First-principles data

formula; space group; system; experiment; functional; remark; result
Sn2ZnS3; I4/mmm; -; -; HSE06; doubtful: it includes the strain energy of another functional's geometry; formation energy per atom -0.4 eV atom⁻¹
Ir2Ag3; R-3m; -; -; r²SCAN; -; volume per atom 16 Å^3/atom
C₁₁H₂₄Cl₆Ga₂Te₂; P1̄; at 1 GPa; -; r²SCAN+D4; -; directionally averaged hole effective mass (harmonic mean) 5.538 m_0
Ta2Ti3Si4; P21/c; -; -; r²SCAN; -; formation energy per atom -0.8 eV atom⁻¹
Ga₃Al₃Mn₂; Cmm2; -; -; HISS; -; theoretical energy band gap 0.0 eV
GaNiFeTi; F4̄3m; -; -; PBEsol; "not the ground state; without LO-TO splitting"; highest optical phonon frequency at Γ 268 cm⁻¹
Al₃Te₂; R3̄m; -; -; HSE03; -; near-Fermi-level density of states (DOS, window half-width ≈ 0.2 eV) 0.263 states/eV per atom
C₆HF₅O; Cc; -; volume 12.02 Å³/atom (292 K, diffraction); PET-OMat-S+D3(BJ) (machine-learned potential); -; volume per atom 12 Å^3/atom
Ni₃FeY₄; I4/mmm; -; -; SevenNet-l3i5 (machine-learned potential); without LO-TO splitting; highest optical phonon frequency at Γ 197 cm⁻¹
delta-ULu₆O₁₂; -; -; -; r²SCANh; -; theoretical energy band gap 2.9 eV
Zn₂Pb₄S₃Te₃; P3m1; at 3 GPa; -; r²SCAN; -; volume per atom 32 Å^3/atom
Ni₄CuCo₃; Cm; -; -; PET-OMat-S (machine-learned potential); without LO-TO splitting; highest optical phonon frequency at Γ 289 cm⁻¹
TiCr₂HfN₂; Pm; -; -; SCAN; doubtful; net magnetization 0.4 μB/atom
MgHgZnTe3; Imm2; -; -; DD-r²SCANH; -; theoretical lowest direct bandgap 1.605 eV
Ag₂AuPt; R3̄m; -1.2% uniaxial strain along [0001]; -; r²SCAN; -; average lateral strain 0.378 %
Sr2CuGa; R3m; -; -; MS-B86bl; -; "near-Fermi-level density of states (DOS, window half-width ≈ 0.2 eV) 0.801 states/eV per atom; average Fermi velocity 3.333 10⁵ m/s"
SnNb₃C; Cmcm; -; -; PBEsol; -; formation energy per atom -0.5 eV atom⁻¹
InAl₃Zn₄La₄; Pm; -1.5% uniaxial strain along [100]; -; r²SCAN; -; volume per atom 24 Å^3/atom
HfPtS3Te; P3m1; +4.5% uniaxial strain along [0001], other dimensions held; -; rev-vdW-DF2; doubtful: the gap is so narrow that the bands may be inverted; directionally averaged hole effective mass (harmonic mean) 2.415 m_0
SnGe₄Si₇; P3m1; +1.5% biaxial strain in the (0001) plane; -; r²SCAN; -; volume per atom 23 Å^3/atom
Ag₃Pt; Pm3̄m; at 12 GPa; -; r²SCAN; -; volume per atom 16 Å^3/atom
Mn₄Si₇; P4̄c2; -; Mn4Si7 (P-4c2): smallest direct gap 0.9 eV (film, optical absorption); HISS; -; theoretical lowest direct bandgap 1.535 eV
SnIn₄Te₄; Pa3̄; -; -; LDA; -; theoretical energy band gap 0.7 eV
NiAgS₂; P6₃/mmc; -; -; PBEsol+DMFT; -; "maximum PM-phase persistent d-shell moment 0.284 μB; maximum short-time (τ = 0) d-shell moment 1.149 μB; quasiparticle mass enhancement 1/Z 1.378"
WFe2AuN; P4/mmm; -; -; PBEsol; not the ground state; "crystallographic density D_x 13.76 g cm⁻³; average nearest-neighbor distance 2.123 angstrom; unit cell dimension a 3.900 angstrom; lattice parameter c 4.017 angstrom; mean distance between the tungsten site and the 2 closest atoms 2.009 angstrom"
Al₄NP₂As; Pmm2; -; -; HSE06; -; theoretical energy band gap 1.5 eV
tetragonal TiCaO₃; I4/mcm; +0.75% uniaxial strain along [110]; unstrained TiCaO3 (I4/mcm): volume 11.76 Å³/atom (298 K, diffraction); rigid-ion Morse (force field); -; volume per atom 11 Å^3/atom
C16H6S6; C2/c; at 0.5 GPa; -; rVV10; -; electron effective mass 2.62 m_0
SnPb₅Se₃S₃; P4/mmm; -; -; SOGGA; -; incompressibility 59 GPa
Tl₃ZnNi₄La₂; P4̄m2; -; -; MACE-MPA-0 (machine-learned potential); -; formation energy per atom -0.2 eV atom⁻¹
As; Pm-3m; -; As (gray, rhombohedral, R-3m): density 5720 kg/m³ (293 K); r²SCAN+D3(BJ); -; "crystallographic density D_x 6.433 g cm⁻³; average nearest-neighbor distance 2.684 angstrom; unit cell dimension a 2.684 angstrom; first-shell ⟨d⟩ at the As site 2.684 angstrom"
CdI2-type SiS2; P-3m1; +6.75% shear strain between [0001] and [11-20]; -; HSE06+D3; -; theoretical energy band gap 2.2 eV